Compound  Symmetry  System  Method  Remark  Result  experiment
ordered Mg₀.₅Zn₀.₅O  R3̄m, rhombohedral  -2.4% [11̄00] uniaxial strain  PBEsol  -  unit-cell edge length c 14.70 angstrom; D_calc 5.352 g cm⁻³; mean NN distance 2.076 angstrom; shortest O–neighbor distance in the first coordination shell 2.070 angstrom; maximum distance from O to its first-shell neighbors 2.155 angstrom; mean transverse normal strain 0.686 %  -
LuAl₃O₆  R3, rhombohedral  (112̄0)-plane biaxial strain: +0.75%  PBE  -  unit-cell edge length c 13.52 angstrom; D_calc 5.854 g cm⁻³; mean NN distance 1.922 angstrom; shortest Lu–neighbor distance in the first coordination shell 2.136 angstrom; maximum distance from Lu to its first-shell neighbors 2.375 angstrom; relative change in the (112̄0) interplanar spacing -0.534 %  -
Li₆CSe  P6̄m2, hexagonal  at p = 12 GPa  PBEsol  doubtful  unit-cell edge length c 6.771 angstrom  -
ferroelectric LiNbO3  R3c  -1% biaxial strain in the (10-10) plane  PBEsol  -  unit-cell edge length c 13.68 angstrom; D_calc 4.736 g cm⁻³; mean NN distance 1.909 angstrom; shortest Li–neighbor distance in the first coordination shell 2.021 angstrom; maximum distance from Li to its first-shell neighbors 2.246 angstrom; relative change in the (101̄0) interplanar spacing 0.686 %  unstrained LiNbO3 (R3c): a = 5.148, c = 13.848 Å (powder XRD), density = 4.7 g/cm³ (single crystal, Li-deficient)
ordered Sc₀.₈Al₀.₂N  I4/mmm, tetragonal  +1% [100] uniaxial strain  PBE  -  unit-cell edge length c 22.02 angstrom; D_calc 4.159 g cm⁻³; mean NN distance 2.150 angstrom; shortest Al–neighbor distance in the first coordination shell 2.070 angstrom; maximum distance from Al to its first-shell neighbors 2.241 angstrom; mean transverse normal strain -0.175 %  -
SrLa2Cu2O6  I4/mmm  -2% uniaxial strain along [100]  PBEsol  -  unit-cell edge length c 19.81 angstrom; D_calc 6.845 g cm⁻³; mean NN distance 2.107 angstrom; shortest O–neighbor distance in the first coordination shell 1.875 angstrom; maximum distance from O to its first-shell neighbors 2.322 angstrom; mean transverse normal strain 0.537 %  unstrained SrLa2Cu2O6 (I4/mmm): a = 3.86, c = 19.89 Å
Sc₂Ge₂Te₅  P3̄m1, trigonal  +2.4% [112̄0] uniaxial strain  rev-vdW-DF2  doubtful  unit-cell edge length c 16.94 angstrom  -
Ni₃Fe  R3̄m, rhombohedral  +2% [112̄0] uniaxial strain  PBEsol  -  unit-cell edge length c 24.12 angstrom; D_calc 9.060 g cm⁻³; mean NN distance 2.454 angstrom; shortest Fe–neighbor distance in the first coordination shell 2.454 angstrom; maximum distance from Fe to its first-shell neighbors 2.507 angstrom; mean transverse normal strain -0.599 %  -
CdS (cadmium monosulfide)  P6₃mc, hexagonal  (101̄0)-plane biaxial strain: +1%  PBE  -  unit-cell edge length c 13.82 angstrom; D_calc 4.552 g cm⁻³; mean NN distance 2.572 angstrom; shortest Cd–neighbor distance in the first coordination shell 2.572 angstrom; maximum distance from Cd to its first-shell neighbors 2.583 angstrom; relative change in the (101̄0) interplanar spacing -1.027 %  unstrained CdS (hexagonal, P63mc): density = 4.83 g/cm³ (293 K)
GaTaCGe  P3m1, trigonal  at p = 1.5 GPa  PBEsol  doubtful  unit-cell edge length c 14.83 angstrom  -
AlN (aluminium nitride)  -  (101̄0)-plane biaxial strain: -0.8%  PBEsol  -  unit-cell edge length c 4.944 angstrom; D_calc 3.289 g cm⁻³; mean NN distance 1.884 angstrom; shortest N–neighbor distance in the first coordination shell 1.884 angstrom; maximum distance from N to its first-shell neighbors 1.895 angstrom; relative change in the (101̄0) interplanar spacing 0.523 %  unstrained AlN (P63mc): density = 3.255 g/cm³; unstrained AlN (cph, P63mc): a = 3.11, c = 4.965 Å
LuVAg  Fmm2, orthorhombic  -  PBEsol  doubtful  unit-cell edge length c 11.26 angstrom  -